First-principles data

LaAlGeO5 (C2/c) by HSE06 hybrid DFT → calculated widest gap near the Fermi level 5.488 eV, calculated gap between filled and empty levels 5.488 eV
Bi₂Sr₅O₂ (P4/mmm, no. 123) by B1WC → calculated widest gap near the Fermi level 1.352 eV, calculated gap between filled and empty levels 1.352 eV
WMo4S8Se2 (Cm) by HSE06 hybrid DFT → calculated widest gap near the Fermi level 0.919 eV, calculated gap between filled and empty levels 0.919 eV
wurtzite-stannite ZnCu₂SiS₄ by GW (G0W0@r2SCAN) → calculated widest gap near the Fermi level 2.219 eV, calculated gap between filled and empty levels 2.219 eV; vs measured: band gap = 2.97 eV (wurtz-stannite, 300 K, indirect)
Cu2Al2STe3 (C2), Br substituting for Te (site 1 of 2), 1 in 12 by r2SCAN meta-GGA → calculated widest gap near the Fermi level 1.252 eV, calculated gap between filled and empty levels 0.000 eV
Cd₃Mg₃STe₅ (P3m1, no. 156), gallium replacing cadmium (Ga_Cd) (next to 3 S and 1 Te), site fraction 1/12 by HSE06 hybrid DFT (remark: doubtful) → calculated widest gap near the Fermi level 0.326 eV, net spin moment of the cell 0.500 μB, largest spin moment on one atom 0.146 μB
CuAu-type InCuS₂ by HSE06 hybrid DFT → calculated widest gap near the Fermi level 1.204 eV, calculated gap between filled and empty levels 1.204 eV; vs measured: InCuS2 (chalcopyrite, I-42d): band gap = 1.5 eV
Sr3Fe3Si2NbO14 (P321), In substituting for Si, 1 in 6 by r2SCAN meta-GGA (remark: not the ground state) → calculated widest gap near the Fermi level 1.374 eV, calculated gap between filled and empty levels 0.000 eV
PtN2 (Pa-3), Mn substituting for Pt, 6.25% Mn by LC-ωPBE → calculated widest gap near the Fermi level 6.077 eV, calculated gap between filled and empty levels 6.077 eV, net spin moment of the cell 3 μB, largest spin moment on one atom 3.091 μB
Sn₃Pb₄S₇ (Cm, no. 8), arsenic replacing sulfur (As_S) (site 2 of 7), site fraction 1/21 by HSE06 hybrid DFT → calculated widest gap near the Fermi level 0.261 eV, calculated gap between filled and empty levels 0.000 eV
Ga₂In₂P₃As (Pm, no. 6), neutral arsenic-on-phosphorus antisite defect (As_P) (site 2 of 6), 32-atom host supercell by HSE06 hybrid DFT → calculated widest gap near the Fermi level 1.236 eV, calculated gap between filled and empty levels 1.236 eV
Hf3Ti2S2Se8 (C2/m) by HSE06+D3(BJ) → calculated widest gap near the Fermi level 0.703 eV, calculated gap between filled and empty levels 0.703 eV
In₈Te₃Se₄S (P3m1, no. 156), phosphorus replacing selenium (P_Se) (site 3 of 4), site fraction 1/12 by DD-r2SCANH (remark: doubtful) → calculated widest gap near the Fermi level 0.648 eV, net spin moment of the cell 1 μB
PdSrF₆ (R3̄, no. 148), sulfur replacing fluorine (S_F), site fraction 1/24 by HSE06 hybrid DFT → calculated widest gap near the Fermi level 2.135 eV, calculated gap between filled and empty levels 2.135 eV, net spin moment of the cell 1 μB, largest spin moment on one atom 0.627 μB
HgAgSI (P2₁2₁2₁, no. 19), tellurium replacing iodine (Te_I), site fraction 1/8 by DFT-LDA → calculated widest gap near the Fermi level 0.872 eV, calculated gap between filled and empty levels 0.000 eV
BaScCuSe3 (Cmcm), Pb substituting for Cu, 25% Pb by r2SCAN+rVV10 → calculated widest gap near the Fermi level 0.827 eV, calculated gap between filled and empty levels 0.000 eV
Ca₆S₅ (C2/m, no. 12), neutral sulfur-site vacancy (V_S) (site 3 of 3), 33-atom host supercell by DD-r2SCANH → calculated widest gap near the Fermi level 1.991 eV, calculated gap between filled and empty levels 1.008 eV
RbCl₂ (I4/mmm, no. 139), neutral rubidium interstitial (Rbᵢ), 30-atom host supercell by HSE06 hybrid DFT (remark: doubtful: the run may have ended in a false, metastable or unconverged electronic or spin state) → calculated widest gap near the Fermi level 2.257 eV, calculated gap between filled and empty levels 0.000 eV, largest spin moment on one atom 0.128 μB
HfGe₃Si₂N₈ (C2/m, no. 12) by DD-r2SCANH → calculated widest gap near the Fermi level 2.596 eV, calculated gap between filled and empty levels 2.596 eV
SnGe₅Se₃Te₃ (Cm, no. 8) by DFT-LDA → calculated widest gap near the Fermi level 0.334 eV, calculated gap between filled and empty levels 0.334 eV
Sn₂Si₅CGe₆ (P1, no. 1), neutral carbon-on-germanium antisite defect (C_Ge) (site 5 of 6), 28-atom host supercell by M11 (remark: doubtful) → calculated widest gap near the Fermi level 3.015 eV, calculated gap between filled and empty levels 3.015 eV
La2MoO6 (I41/acd) by r2SCANh → calculated widest gap near the Fermi level 3.897 eV, calculated gap between filled and empty levels 3.897 eV; vs measured: optical gap = 3.65 eV (at an unstated temperature, by reflection spectroscopy, on a powder)
Ge₂STe (Cc, no. 9), neutral tellurium interstitial (Teᵢ), 32-atom host supercell by HISS+SOC → calculated widest gap near the Fermi level 0.458 eV, calculated gap between filled and empty levels 0.458 eV
SnZnNa₂Te₄ (I4̄, no. 82), indium replacing zinc (In_Zn), site fraction 1/4 by HSE06 hybrid DFT → calculated widest gap near the Fermi level 1.795 eV, calculated gap between filled and empty levels 0.000 eV